First-principles data

| Formula | Space group | System | Functional | Remark | Result | lab value |
|---|---|---|---|---|---|---|
| Sc5C3N | P6_3mc | - | r²SCAN | doubtful: the gap is so narrow that the bands may be inverted | electron effective mass 0.97 m_e | - |
| PbHfO3 | Amm2 | - | WC | - | computed band gap 2.56 eV | PbHfO3 (perovskite, Pbam): band gap 3.4 eV (optical measurement) |
| Mn2Co3Pt4Ni3 | P2/m | +4.5% biaxial strain in the (001) plane, other dimensions held | MACE-MPA-0 (machine-learned potential) | - | energy relative to the unstrained cell 61.83 meV/atom; mean in-plane stress, positive in tension 14.87 GPa | - |
| Co2Al3 | P-3m1 | - | PBEsol+DMFT | - | largest lasting moment of a d shell in the paramagnet 0.169 μB; largest instantaneous moment of a d shell 1.332 μB; mass enhancement of the quasiparticles 1.335 | - |
| Pd2TeSeS2 | P1 | under biaxial strain of -0.5% in the (001) plane | r²SCAN | - | longest distance from Te to its first shell of neighbours 2.584 Å; strain normal to the (001) plane 0.944 % | - |
| MgHg2ZnTe4 | P-4m2 | with the lattice vectors of CdHg2ZnTe4 | r²SCAN | - | elastic constant C33 52.40 GPa; elastic constant C44 21.13 GPa; Poisson's ratio (Hill average) 0.324; longitudinal speed of sound in a polycrystal 3.120 km/s; transverse speed of sound in a polycrystal 1.591 km/s; elastic Debye temperature 164.5 K | - |
| Ba2UCrO6 | P4/mmm | 33% unlike-species pairs, P4/mmm ordering | GGA-PBEsol | - | largest spin moment on one atom 2.716 μB; energy relative to the Fm-3m order 83.85 meV/atom | - |
| rock-salt GaN | Fm-3m | +1.5% biaxial strain in the (110) plane | HSE | - | density 7.285 g/cm³; mean distance to the nearest neighbour 2.114 Å; shortest distance from Ga to its first shell of neighbours 2.114 Å; longest distance from Ga to its first shell of neighbours 2.136 Å; strain normal to the (110) plane -0.622 % | unstrained GaN (P63mc): density 6.1 g/cm³ (298 K) |